Computed values

Te (P3121) was studied in PBEsol+D3(BJ), where its calculated bandgap energy equals 0.2 eV. When it is measured, the band gap is 0.33 eV (hexagonal).

Within SevenNet-l3i5 (machine-learned potential), the (001) facet of SnIn8 (I4/mmm) (7.5 Å thick) is found to have an E_surf of 0.3 J/m2.

Within GGA-PBEsol, the (110) facet of Al3CoRhIr (P4mm) (4.2 Å thick) is found to have a net magnetization of 0.1 μB/atom.

A neutral Hf vacancy (site 2 of 2) in Hf4ZnGaN2 (P-6m2) (32-atom cell, from the pure elements) was studied in r²SCAN, where its energy of formation equals 3.3 eV.

Within GGA-PBEsol, a (11-20) surface slab of BiZnFr (thickness ≈ 9 Å) is found to have an a-axis lattice constant of 6.115 Å, a length of lattice vector b of 8.126 Å, an average nearest-neighbor distance ⟨d_NN⟩ of 2.989 Å and a distance between the outermost atomic planes of 7.557 Å.

Pd substituting for Ta (PdTa) in wolframite-type TaGaO4 (on 1 of 4 sublattice sites) was studied in GGA-PBEsol, where its calculated largest eigenvalue gap in the neighborhood of the Fermi level equals 1.460 eV and its calculated E_gap (HOMO-LUMO) equals 0.000 eV. Experimentally, undoped TaGaO4 (P2/c) has a band gap of 4.61 eV (powder, diffuse reflectance).

InZn2Sc3 (P4/mmm) was studied in PET-OMat-S (machine-learned potential), where its C44 equals 64.46 GPa, its Poisson's ratio (Hill) equals 0.275, its longitudinal sound velocity v_l (polycrystalline) equals 4.809 km s⁻¹, its isotropic aggregate V_S equals 2.679 km s⁻¹ and its θ_D from the mean sound velocity equals 326.7 K.

Sc2SbAsS6 (Pm) was studied in HSE06+D3(BJ), where its bulk modulus B equals 44 GPa.

A neutral native Ca interstitial (Ca_i) in La6CaTe8 (I4/mmm) (30-atom supercell, elemental reference states) was studied in PET-OMat-S (machine-learned potential), where its energy of formation equals -1.4 eV.

The (110) facet of Ru2VNb (P4/mmm) (6.2 Å thick) was studied in r²SCAN, where its D(E) averaged from about 0.2 eV below to about 0.2 eV above E_F equals 0.916 states/eV per atom.

Cl substituting for F in PdPbF6 (R-3) (1 in 24) was studied in vdW-DF-cx, where its calculated largest eigenvalue gap in the neighborhood of the Fermi level equals 1.370 eV and its calculated E_gap (HOMO-LUMO) equals 1.370 eV.

CoTaHf3Zr (Imm2) was studied in GAM, where its D(E) averaged from about 0.4 eV below to about 0.4 eV above E_F equals 1.067 states/eV per atom, its spin polarization near the Fermi level equals -1.25 % and its largest on-site spin moment equals 0.959 μ_B.

Within SevenNet-l3i5+D3(BJ) (machine-learned potential), AgHg3SbO6 (R-3c) is found to have a polycrystalline shear modulus in the Voigt-Reuss-Hill approximation of 21.52 GPa, a Young's modulus (Voigt–Reuss–Hill average) of 56.94 GPa, a C11 of 84.59 GPa, a C12 of 42.46 GPa, a C13 of 34.60 GPa and a C33 of 90.64 GPa.

Cu substituting for Co (CuCo) in PtCoO4 (I41md) (on 1 of 4 sublattice sites) was studied in r²SCAN (remark: doubtful), where its D(E) averaged from about 0.4 eV below to about 0.4 eV above E_F equals 0.402 states/eV per atom, its spin polarization near the Fermi level equals -47.08 %, its total spin moment per cell equals 9.521 μ_B and its largest on-site spin moment equals 2.487 μ_B.

Y6Pd3In22Sn2 (P1) (close pair) was studied in r2SCAN+SOC, where its D(E) averaged from about 0.4 eV below to about 0.4 eV above E_F equals 0.367 states/eV per atom.

Within HSE, Cd substituting for Hg (CdHg) in HgAg2I4 (P-42m) (16.7% Cd-doped) is found to have a calculated largest eigenvalue gap in the neighborhood of the Fermi level of 2.244 eV and a calculated E_gap (HOMO-LUMO) of 2.244 eV. In the lab, HgAg2I4 (I-4) shows a band gap of 2.45 eV (nanostructure, diffuse reflectance).